Computed values

At the PET-OMat-S (machine-learned potential) level, PdCrO$_2$ (C2/m) ((001) in-plane biaxial strain of -1%) (remark: doubtful) shows a volume per atom of 11.7 Å³/atom.

Experiment gives YTaO4 (C2/c) an optical gap of 5.0 eV (single crystal, absorption edge from Tauc plots of polarized transmittance). At the PBE0@PBE level, YTaO$_4$ (P2$_1$) shows a computed lowest direct bandgap of 5.937 eV.

At the r2SCAN level, Y$_2$OTe$_2$ (P$\bar{6}$m2) (+2% strain along [0001], no Poisson relaxation) shows a ⟨d$_{NN}$⟩ of 2.744 angstrom, a minimum first-shell distance around Te of 3.032 angstrom and a largest Te–ligand distance in the first coordination shell of 3.144 angstrom.

At the PBE+D3(BJ) level, Sn2S3Se (P3m1) (+3% biaxial strain in the (11-20) plane) shows a strain energy E$_s$ of 9.590 meV per atom and an average in-plane normal stress (+ tensile, − compressive) of 2.082 GPa.

Experimentally, BP (F-43m) has a volume of 11.77 Å³/atom (diffraction). At the r2SCAN+rVV10 level, BP (P-6m2) (started as WC type) shows a volume per atom of 10.3 Å³/atom.

At the PBEsol level, Ba2TiNbO6 (P4/mmm) shows a volume per atom of 13.2 Å³/atom.

According to rSCAN, ordered Ta$_{0.5}$Nb$_{0.5}$Co$_3$ (P$\bar{6}$m2) (+0.75% axial strain in the [11$\bar{2}$0] direction) has a density of states within about 0.2 eV of the Fermi energy of 0.869 states/eV per atom.

According to PBEsol, cubic Cs$_3$AlF$_6$ (+1% strain along [110], no Poisson relaxation) has a lowest optical phonon frequency at Γ (imaginary shown as negative) of -48.32 cm^-1, an average high-frequency dielectric constant of 2.321 and a directionally averaged long-wavelength refractive index of 1.523.

According to MACE-MPA-0 (machine-learned potential), CaTaNb$_2$O$_6$ (Amm2) has a volume per atom of 12.7 Å³/atom.

According to LDA (VWN), Cd$_2$HgF$_6$ (P$\bar{3}$m1) has a hole conductivity effective mass (directional harmonic mean) of 2.721 m₀.

According to WC, RuCoAl$_2$ (P4/mmm) (fixed RuRhAl$_2$ cell) has a net magnetic moment μ of 0.00 Bohr magnetons per atom.

At the PET-OMat-S (machine-learned potential) level, ordered RuSi$_{0.25}$Ge$_{0.75}$ (R3) shows a bulk elastic modulus of 172 GPa.

At the SCAN level, Pb$_2$TiSnO$_6$ (P4/mmm) (fixed Ba$_2$TiSnO$_6$ cell) shows a computed lowest direct bandgap of 2.274 eV.

At the PET-OMAD-S (machine-learned potential) level, YScPb (I4/mmm) ((001) in-plane biaxial strain of -1.5%) shows a volume per atom of 25.8 Å³/atom.

At the PET-MAD-S 1.6 (machine-learned potential) level, ordered Sc$_{0.8}$In$_{0.2}$N (C2/m) shows a bulk elastic modulus of 189 GPa.

Measurements on unstrained TiO2 (anatase, I41/amd) find an electron mass of 1 m_e (smallest effective mass, slightly oxygen-deficient). At the optB88-vdW level, TiO$_2$-II (Pbcn) (+1.6% strain along [001], no Poisson relaxation) (remark: doubtful: the differences between the cells may be largely numerical noise or rounding) shows a m$_e$* of 1.99 m₀.

As measured, unstrained ZnF2 (P42/mnm) has a band gap of 7.0 eV. At the PBE0@PBE level, rutile-type ZnF$_2$ ((001) in-plane biaxial strain of +2.4%) shows a computed lowest direct bandgap of 6.942 eV.

According to PBE, PbB$_2$GeO$_6$ (R$\bar{3}$) ((0001) in-plane biaxial strain of -3%) has a strain energy E$_s$ of 16.59 meV per atom and an average in-plane normal stress (+ tensile, − compressive) of -7.629 GPa.

According to r2SCAN, ordered Mg$_{0.2}$Zn$_{0.8}$S (R3m) (-3.6% strain along [11$\bar{2}$0], no Poisson relaxation) has a ⟨d$_{NN}$⟩ of 2.318 angstrom, a minimum first-shell distance around Zn of 2.309 angstrom and a largest Zn–ligand distance in the first coordination shell of 2.325 angstrom.

According to PBE, a 2D slab of InS has a VBM depth below vacuum of 6.34 eV.

At the PBEsol level, Pd$_2$NCl (P$\bar{4}$m2) shows an elastic tensor component C$_{44}$ of 10.70 GPa, an isotropic Poisson ratio (VRH) of 0.407, a longitudinal wave speed c$_L$ in a polycrystal of 4.625 km s⁻¹, a polycrystalline transverse sound velocity of 1.828 km s⁻¹ and a Debye characteristic temperature from elastic data of 250.8 K.

According to PBEsol, Rh2O3(II)-type Ga$_2$O$_3$ ((001) in-plane biaxial strain of +2.4%) has a largest Ga–ligand distance in the first coordination shell of 2.198 angstrom and a perpendicular strain ε$_⊥$ along the (001) normal of -1.811 %.

At the r2SCAN+rVV10 level, MoSnSe$_4$ (P$\bar{6}$m2) (remark: doubtful: it includes the strain energy of another functional's geometry) shows a formation enthalpy of -0.34 eV atom⁻¹.

At the HSE06 level, H4FeNiO4 (P2/m) shows a net magnetic moment μ of 0.60 Bohr magnetons per atom.